DFT results

According to HSEsol, Zr3N2 (R-3m) (+2.4% axial strain in the [1-100] direction) has a volume of 14 Å³/atom.
At the HSE06 level, NiCu3Al4 (P4/mmm) shows a volume of 13 Å³/atom.
At the r2SCAN+SOC level, SrCa2N2 (P-3m1) shows a volume of 18 Å³/atom.
According to r2SCAN, Ta2Nb2Co4Si3Ge (I-42m) has a volume of 15 Å³/atom.
According to PBEsol, In2SiGeO7 (P2_1) has a volume of 12 Å³/atom.
At the r2SCAN level, HfTi2Ru3 (P4/mmm) shows a volume of 15 Å³/atom.
In experiments on Ag3PS4 (Pmn21), the volume is 21.32 Å³/atom (diffraction). According to HSE06, silver thiophosphate (Pmn2_1) has a volume of 22 Å³/atom.
According to HSE06, B1 indium monoselenide (+1.5% equibiaxial strain in (001)) has a volume of 25 Å³/atom.